{"formula": "chalcopyrite magnesium silicon arsenide", "case": "-1.5% biaxial strain in the (100) plane", "xc": "SevenNet-0 (machine-learned potential)", "volume per atom [Å³/atom]": 23.8}
{"formula": "Y2Ag2MgGa2", "sg": "P1", "case": "P1 order", "xc": "PET-OMat-S (machine-learned potential)", "volume per atom [Å³/atom]": 21.4}
{"formula": "Si5C3", "sg": "P-4m2, #115", "xc": "GFN1-xTB (tight binding)", "volume per atom [Å³/atom]": 14.3}
{"formula": "NiIrCu6", "sg": "P4/mmm, #123", "case": "-1% biaxial strain in the (001) plane", "xc": "r²SCAN", "volume per atom [Å³/atom]": 11.7}
{"formula": "Nb2GeSTe", "sg": "P3m1", "xc": "r2SCAN+D3(BJ)", "volume per atom [Å³/atom]": 21.4}
{"formula": "CuOCl", "sg": "Pna21, #33", "xc": "HSE06+D3(BJ)", "volume per atom [Å³/atom]": 17.4}
{"formula": "Ag7Al", "sg": "P-1, #2", "xc": "GFN1-xTB (tight binding)", "volume per atom [Å³/atom]": 18.5}
{"formula": "Co3Pd", "sg": "Pmmn, #59", "xc": "PET-OMat-S (machine-learned potential)", "volume per atom [Å³/atom]": 12.1}
{"formula": "dicopper oxide", "sg": "Imma, #74", "case": "+0.5% biaxial strain in the (010) plane", "xc": "PET-MAD-S 1.6 (machine-learned potential)", "remark": "doubtful: it relaxed to a cell whose proportions differ from the given one's by over 8%", "volume per atom [Å³/atom]": 13.3, "measured": "unstrained Cu2O (Pn-3m): volume = 12.96 Å³/atom (diffraction)"}
{"formula": "Fe8Ag", "sg": "I4/mmm, #139", "case": "no spin", "xc": "GGA-PBEsol", "volume per atom [Å³/atom]": 10.6}
{"formula": "V4WC4P", "sg": "R-3m, #166", "xc": "LDA", "volume per atom [Å³/atom]": 9.9}
{"formula": "Sr4PbO5", "sg": "I4, #79", "xc": "r²SCAN", "volume per atom [Å³/atom]": 17.4}
{"formula": "NaAg2AlF6", "sg": "Fm-3m, #225", "xc": "HSE", "volume per atom [Å³/atom]": 12.8}
{"formula": "bcc elemental silver", "case": "at 10 GPa", "xc": "r2SCAN-L", "volume per atom [Å³/atom]": 16.3, "measured": "Ag (Fm-3m) at ambient pressure: volume = 16.87 Å³/atom (diffraction)"}
{"formula": "Hg5MgSe5Te", "sg": "Pmm2, #25", "xc": "GGA-PBEsol", "volume per atom [Å³/atom]": 29.6}
{"formula": "K2PdF3Br", "sg": "Amm2, #38", "xc": "SevenNet-l3i5 (machine-learned potential)", "volume per atom [Å³/atom]": 21.5}
{"formula": "SnCl2F", "sg": "I4/mmm, #139", "case": "at 6 GPa", "xc": "PET-OMat-S+D3(BJ) (machine-learned potential)", "volume per atom [Å³/atom]": 26.2}
{"formula": "Zr2InN", "sg": "R3m, #160", "xc": "PET-OMAD-S (machine-learned potential)", "volume per atom [Å³/atom]": 17.1}
{"formula": "HfW3C2N2", "sg": "C2/m", "xc": "GGA-PBEsol", "volume per atom [Å³/atom]": 10.6}
{"formula": "Ca2MnBiO6", "sg": "C2/m", "case": "-1.6% uniaxial strain along [010]", "xc": "GGA-PBEsol", "volume per atom [Å³/atom]": 12.2}
{"formula": "C28H16N2", "sg": "C2/c, #15", "case": "at 3 GPa", "xc": "r2SCAN+D4", "volume per atom [Å³/atom]": 8.7, "measured": "C28H16N2 (C2/c) at ambient pressure: volume = 10.38 Å³/atom (190 K, diffraction)"}
{"formula": "La2CoO4", "sg": "Cmce, #64", "xc": "GGA-PBEsol", "volume per atom [Å³/atom]": 12.9, "measured": "volume = 13.50 Å³/atom (diffraction)"}
{"formula": "Cd2Hg6S5Se3", "sg": "P3m1", "xc": "GGA-PBEsol", "volume per atom [Å³/atom]": 26.6}
{"formula": "ordered Sn0.5Ge0.5GaP2", "sg": "Fmm2, #42", "xc": "rMS-RPBEl", "volume per atom [Å³/atom]": 21.7}
{"formula": "C6H5ClN2", "sg": "P-1, #2", "xc": "HSE06+D3", "volume per atom [Å³/atom]": 11.7, "measured": "volume = 12.61 Å³/atom (123 K, diffraction)"}
{"formula": "HfVW2N2", "sg": "Amm2", "xc": "r²SCAN", "volume per atom [Å³/atom]": 12.6}
{"formula": "Zr2CoNi", "sg": "Amm2, #38", "xc": "PET-OMat-S (machine-learned potential)", "volume per atom [Å³/atom]": 16.5}
{"formula": "MgCu2SiSSe3", "sg": "Cm, #8", "case": "Cm order with 50% unlike pairs", "xc": "r2SCAN+D4", "volume per atom [Å³/atom]": 20.8}
{"formula": "RuNiCu5Al", "sg": "Pmm2, #25", "case": "at 8 GPa", "xc": "optPBE-vdW", "volume per atom [Å³/atom]": 11.9}
{"formula": "AgCNO", "sg": "Pnnm, #58", "xc": "r²SCAN", "volume per atom [Å³/atom]": 14.7}
{"formula": "URuAl5", "sg": "P4/mmm", "xc": "r²SCAN", "remark": "not the ground state; doubtful", "volume per atom [Å³/atom]": 18.1}
{"formula": "Ni3Zn3Ga2", "sg": "Pmmm, #47", "xc": "HSE", "volume per atom [Å³/atom]": 12.6}